Simulation summary

Formula, Symmetry, System, experiment, Functional, Remark, Result
CoNi2AgAl4, P4/mmm, -, -, revTPSS, -, N(E) within ~0.2 eV of E_F 0.505 states/eV per atom
Ba3HfZr2O9, Cmmm, -, -, r2SCAN, -, mean atomic volume 14.7 Å3/atom
B2 VRu, Pm-3m, -, volume = 13.50 Å³/atom (diffraction), PBEsol, -, mean atomic volume 13.1 Å3/atom
PbZnTe2, R-3m, -, -, r2SCAN, -, ΔE_f -0.33 eV/atom
rutile HfO2, -, under biaxial strain of +2% in the (001) plane, -, PBE, -, total energy per atom referenced to zero strain 10.67 meV/atom; mean in-plane stress σ_∥ (positive = tensile) 6.821 GPa
Ti6AlSiC4, P-6m2, under biaxial strain of +1% in the (0001) plane, -, PBE, -, strain perpendicular to the (0001) plane -0.511 %
ZrSi5N8, Pm, -, -, GLLB-SC, -, calculated E_g (direct) 4.699 eV
AgAlS2, P3m1, uniaxial [1-100] strain of -1%, -, PBEsol, doubtful, m_e* 0.37 m_e
ZrCo2, Fd-3m, -, volume = 13.89 Å³/atom (diffraction), PET-OMat-S (machine-learned potential), -, mean atomic volume 13.7 Å3/atom
C, R-3m, started as R-3m (form 2), -, rev-vdW-DF2, -, energy difference ΔE relative to the diamond-type (A4) structure -36.38 meV/atom
HfGeO4, I41/a, at 5 GPa, -, r2SCAN, doubtful, hole conductivity effective mass (directional harmonic mean) 1.415 m_e
ReMoSSe3, P3m1, -, -, rSCAN, -, calculated bandgap 0.00 eV
Li2SnN2, P-3m1, "ε = +1.5% along [0001], all other strain components zero", -, PBEsol, -, nearest-neighbor distance averaged over all atoms 2.097 Å; shortest N–neighbor distance in the first coordination shell 2.058 Å; d_max from N to its first coordination shell 2.253 Å
InAl2As2Sb, Imm2, -, -, PBEsol, -, m_e* 0.05 m_e
La4SbBi3, Pm-3m, -, -, PBE, -, cell length a 6.622 Å; crystal density 7.458 g/cm3; nearest-neighbor distance averaged over all atoms 3.311 Å
ScCoBC, P4mm, -, -, PW91, -, N(E) within ~0.2 eV of E_F 0.567 states/eV per atom
Ca4ZnO5, I4/mmm, "ε = +3% along [001], all other strain components zero", -, PBE, -, total energy per atom referenced to zero strain 6.389 meV/atom; applied uniaxial stress (σ > 0 for tension) 5.056 GPa
MoWO6, P4mm, -, -, PBE, -, mean atomic volume 14.5 Å3/atom
wurtzite GaP, P63mc, -, -, r2SCAN+D4, -, wavenumber of the lowest-lying optical phonon at the Brillouin zone centre (negative if imaginary) 47.20 cm⁻¹
TiAl, P-6m2, under biaxial strain of +1% in the (0001) plane, -, PBE, -, N(E) within ~0.2 eV of E_F 1.326 states/eV per atom; average Fermi velocity 2.875 10⁵ m/s; total energy per atom referenced to zero strain 1.738 meV/atom; mean in-plane stress σ_∥ (positive = tensile) 1.807 GPa
SrFI, P63/mmc, -, -, HSE06, -, calculated bandgap 4.80 eV
Ir2PtNiSi4, Pm, "ε = +2.4% along [100], all other strain components zero", -, RPBE, -, N(E) within ~0.2 eV of E_F 0.269 states/eV per atom
Hf2MoWFe8, P3m1, -, -, PBEsol, doubtful, ΔE_f -0.17 eV/atom
AgCuNiSn, F-43m, -, -, LDA, -, N(E) within ~0.2 eV of E_F 0.373 states/eV per atom; average Fermi velocity 8.772 10⁵ m/s
ordered HgS0.5Te0.5, P3m1, under biaxial strain of -1% in the (0001) plane, -, AM05, -, total energy per atom referenced to zero strain 1.409 meV/atom; mean in-plane stress σ_∥ (positive = tensile) -0.758 GPa
InAlAsSb, P3m1, -, -, PBEsol, -, bulk modulus K 54 GPa
PbSiS4, I-4, on the lattice of GeSiS4, -, PBEsol, -, wavenumber of the lowest-lying optical phonon at the Brillouin zone centre (negative if imaginary) 84.28 cm⁻¹
GaAl2Sb2As, P3m1, -, -, PBE, without LO-TO splitting, top zone-centre optical mode 338 cm⁻¹
PbSnO2, -, "sheet, -0.75% uniaxial strain along a shortest lattice vector", -, r2SCAN, doubtful, E_vac − E_CBM 3.11 eV
LiNbNCl, P-6m2, -, -, r2SCAN+D3(BJ), -, ΔE_f -1.08 eV/atom
Hf2Ti3C5, R-3m, "+1% biaxial strain in the (0001) plane, other dimensions held", -, PBE, -, calculated bandgap 0.00 eV
ReNbS2Te2, -, atomically thin sheet, -, HSE06, doubtful, E_vac − E_CBM 3.44 eV